{"formula": "CuAu-ordered copper indium diselenide", "case": "at 2 GPa", "xc": "DFT-PBEsol", "unit-cell parameter a [Å]": 4.064, "lattice constant c [Å]": 5.678, "crystallographic density Dx [g/cm³]": 5.956, "average nearest-neighbor distance ⟨dNN⟩ [Å]": 2.429, "observed": "CuInSe2 (tetragonal, I-42d) at ambient pressure: density 5.78 g/cm³"}
{"formula": "rhombohedral InSbTe3", "sg": "R3m", "xc": "PBE+D3(BJ)", "unit-cell parameter a [Å]": 4.276, "lattice constant c [Å]": 29.16, "crystallographic density Dx [g/cm³]": 6.680, "average nearest-neighbor distance ⟨dNN⟩ [Å]": 2.985, "distance from indium to the closest atom in its first coordination shell [Å]": 2.912, "longest In bond length in the first coordination shell [Å]": 3.108}
{"formula": "tetragonal RuNiAl3", "sg": "I4mm", "case": "at 2.5 GPa", "xc": "DFT-PBE", "unit-cell parameter a [Å]": 3.073, "lattice constant c [Å]": 13.97, "crystallographic density Dx [g/cm³]": 6.060, "average nearest-neighbor distance ⟨dNN⟩ [Å]": 2.524, "distance from nickel to the closest atom in its first coordination shell [Å]": 2.484, "longest Ni bond length in the first coordination shell [Å]": 3.073}
{"formula": "Sc2AlP3", "sg": "P-6m2", "case": "at 2.5 GPa", "xc": "DFT-PBEsol", "unit-cell parameter a [Å]": 3.617, "lattice constant c [Å]": 9.212, "crystallographic density Dx [g/cm³]": 3.339, "average nearest-neighbor distance ⟨dNN⟩ [Å]": 2.579, "distance from scandium to the closest atom in its first coordination shell [Å]": 2.604, "longest Sc bond length in the first coordination shell [Å]": 2.627}
{"formula": "ilmenite-type manganese metagermanate", "sg": "R-3", "xc": "DFT-r2SCAN", "unit-cell parameter a [Å]": 5.017, "lattice constant c [Å]": 14.37, "crystallographic density Dx [g/cm³]": 5.585, "average nearest-neighbor distance ⟨dNN⟩ [Å]": 1.919, "distance from oxygen to the closest atom in its first coordination shell [Å]": 1.878, "longest O bond length in the first coordination shell [Å]": 2.085, "observed": "a = 5.013 Å (ilmenite, high-pressure phase); MnGeO3 (orthopyroxene, Pbca): density 4.777 g/cm³ (calculated from lattice constants, X-ray diffraction)"}
{"formula": "orthorhombic TiTaCo2Al8", "sg": "Imm2", "case": "+3% biaxial strain in the (001) plane", "xc": "DFT-PBEsol", "unit-cell parameter a [Å]": 4.172, "b [Å]": 7.041, "lattice constant c [Å]": 12.07, "crystallographic density Dx [g/cm³]": 5.270, "average nearest-neighbor distance ⟨dNN⟩ [Å]": 2.621, "distance from titanium to the closest atom in its first coordination shell [Å]": 2.666}
{"formula": "monoclinic WMoS2Se2", "sg": "Cm", "case": "+0.8% uniaxial strain along [010]", "xc": "PBE+D3(BJ)", "unit-cell parameter a [Å]": 12.58, "b [Å]": 3.242, "lattice constant c [Å]": 5.564, "crystallographic density Dx [g/cm³]": 7.434, "average nearest-neighbor distance ⟨dNN⟩ [Å]": 2.446, "distance from sulfur to the closest atom in its first coordination shell [Å]": 2.402}
{"formula": "monoclinic TaNbO5", "sg": "Pm", "case": "+1% biaxial strain in the (001) plane", "xc": "DFT-PBEsol", "unit-cell parameter a [Å]": 3.879, "b [Å]": 3.893, "lattice constant c [Å]": 6.752, "crystallographic density Dx [g/cm³]": 6.014, "average nearest-neighbor distance ⟨dNN⟩ [Å]": 1.937, "distance from oxygen to the closest atom in its first coordination shell [Å]": 1.869}
{"formula": "La3Si2", "sg": "P4/mbm", "case": "at 2 GPa", "xc": "DFT (LDA)", "unit-cell parameter a [Å]": 7.704, "lattice constant c [Å]": 4.283, "crystallographic density Dx [g/cm³]": 6.179, "average nearest-neighbor distance ⟨dNN⟩ [Å]": 2.828, "distance from lanthanum to the closest atom in its first coordination shell [Å]": 3.121, "longest La bond length in the first coordination shell [Å]": 3.159, "observed": "La3Si2 (P4/mbm) at ambient pressure: a = 7.87, c = 4.5 Å, density 5.633 g/cm³ (X-ray)"}
{"formula": "Ir3CoO6", "sg": "Cmmm", "xc": "PBE+U", "unit-cell parameter a [Å]": 7.189, "b [Å]": 10.13, "lattice constant c [Å]": 3.165}
{"formula": "Pd", "sg": "Fm-3m", "case": "at 6 GPa", "xc": "DFT-r2SCAN", "unit-cell parameter a [Å]": 3.873, "crystallographic density Dx [g/cm³]": 12.17, "average nearest-neighbor distance ⟨dNN⟩ [Å]": 2.739, "distance from palladium to the closest atom in its first coordination shell [Å]": 2.739, "longest Pd bond length in the first coordination shell [Å]": 2.739, "dilatation ΔV/V [%]": -2.913, "observed": "Pd (cubic, Fm-3m) at ambient pressure: a = 3.89 Å, density 12.02 g/cm³ (293 K)"}
{"formula": "NiCr2Sn2", "sg": "Pnma", "xc": "DFT-PBE", "unit-cell parameter a [Å]": 7.513, "b [Å]": 5.382, "lattice constant c [Å]": 8.454}
{"formula": "tetragonal TiHfCN", "sg": "P4/mmm", "case": "-1% biaxial strain in the (001) plane", "xc": "DFT-PBE", "unit-cell parameter a [Å]": 3.151, "lattice constant c [Å]": 4.426, "crystallographic density Dx [g/cm³]": 9.538, "average nearest-neighbor distance ⟨dNN⟩ [Å]": 2.213, "distance from hafnium to the closest atom in its first coordination shell [Å]": 2.213, "longest Hf bond length in the first coordination shell [Å]": 2.228}
{"formula": "orthorhombic iron monoboride", "sg": "Pnma", "case": "-0.5% biaxial strain in the (001) plane", "xc": "DFT-PBEsol", "unit-cell parameter a [Å]": 5.288, "b [Å]": 2.926, "lattice constant c [Å]": 3.974, "crystallographic density Dx [g/cm³]": 7.199, "average nearest-neighbor distance ⟨dNN⟩ [Å]": 1.949, "distance from boron to the closest atom in its first coordination shell [Å]": 1.789, "observed": "FeB (Pnma): a = 5.501, b = 2.948, c = 4.06 Å (powder X-ray diffraction, on the paper's own axes); unstrained FeB (Pnma): density 6.75 g/cm³"}
{"formula": "orthorhombic MoW5", "sg": "Cmmm", "case": "at 3 GPa", "xc": "DFT-PBEsol", "unit-cell parameter a [Å]": 3.144, "b [Å]": 4.456, "lattice constant c [Å]": 13.29, "crystallographic density Dx [g/cm³]": 18.10, "average nearest-neighbor distance ⟨dNN⟩ [Å]": 2.714, "mean Mo-site bond distance (CN = 8) [Å]": 2.718}
{"formula": "orthorhombic MgFeCr4O8", "sg": "Imm2", "xc": "PBE+U", "unit-cell parameter a [Å]": 6.050, "b [Å]": 6.059, "lattice constant c [Å]": 8.389}